First-principles data

Task: estimate the DFT (r2SCAN) result for CsCl-type LaZn in Pm-3m.
Answer: volume 26.4 Å³/atom
When it is measured, the volume is 26.37 Å³/atom (diffraction).

Q: What does r²SCAN+D4 give for NbOBr₂ (niobium oxide dibromide) in P2, #3?
A: The volume is 25.0 Å³/atom.

Task: estimate the r²SCAN+rVV10 result for La₂Th₃Sn₃C (lanthanum thorium tin carbide) in P6₃/mcm, #193.
Answer: volume 28.1 Å³/atom

Q: What does r²SCAN+rVV10 give for K₅Ti₃O₆F₅ in P2₁, #4?
A: The volume is 13.9 Å³/atom.